scandium aluminum oxide (ScAlO3) (C2/m), ε_biax = -1.5% in the (001) plane; PET-OMat-S (machine-learned potential); volume: 10 Å³ per atom [experiment: unstrained ScAlO3 (Pnma): volume 9.30 Å³/atom (283 K, diffraction)]
clinopyroxene MgGeO3 (C2/c); DFT (PBEsol); energy of formation: -2.2 eV per atom [experiment: MgGeO3 (phase not stated): formation enthalpy -2.5046 eV/atom (298 K)]